- CdAl2Te4 in I-42m: HSEsol theoretical direct band gap 2.13 eV, density ρ 5.10 g cm⁻³, energy above the convex hull of competing phases 15 meV per atom; vs observed: CdAl2Te4 (defect chalcopyrite, I-4): density 5.1 g/cm³ (structure assignment uncertain)
- AsN in Pca21: HSE06 theoretical direct band gap 2.35 eV
- NiTlCl3 in Pm-3m: r2SCAN+U+rVV10 theoretical direct band gap 2.34 eV
- LaSe2 in P21/c: HSE06 theoretical direct band gap 1.23 eV
- GeO2 in Cmcm: HSE06 theoretical direct band gap 3.27 eV, density ρ 5.64 g cm⁻³, energy above the convex hull of competing phases 187 meV per atom; vs observed: GeO2 (rutile, P42/mnm): band gap 4.68 eV; GeO2 (α, tetragonal, P42/mnm): density 6.239 g/cm³ (293 K)
- FeNaAs in P4/nmm: r2SCAN+rVV10 theoretical direct band gap 0.60 eV
- scheelite-type CrYO4: HSE06 theoretical direct band gap 1.91 eV
- ZnKP in P63/mmc: PBE theoretical direct band gap 0.84 eV
- 2-MnP4 in P-1: r2SCAN+rVV10 theoretical direct band gap 0.55 eV; vs observed: MnP4 (monoclinic 8-layer (8L), C2/c): band gap 0.28 eV (single crystal, thermal gap, twice the resistivity activation energy, resistivity vs temperature)
- Li7Si2O6(AsO4) in P21: HSE06 theoretical direct band gap 6.84 eV
- PdSeS in P212121: HSE06 theoretical direct band gap 1.38 eV; vs observed: PdSeS (alloy, Pbca): band gap 0.65 eV
- ZnCuLaAs2 in Cm: HSE06 theoretical direct band gap 1.12 eV
- B2O3 in P41212: HSE06 theoretical direct band gap 7.85 eV, density ρ 1.63 g cm⁻³; vs observed: B2O3 (amorphous): density 1.84 g/cm³ (commercial glass, from specific gravity)
- BaTiF6 in R-3m: HSE06 theoretical direct band gap 6.84 eV
- GdBaRbH6 in Cc: r2SCAN theoretical direct band gap 3.65 eV
- HgCs4F4 in I4/mmm: HSE06 theoretical direct band gap 3.78 eV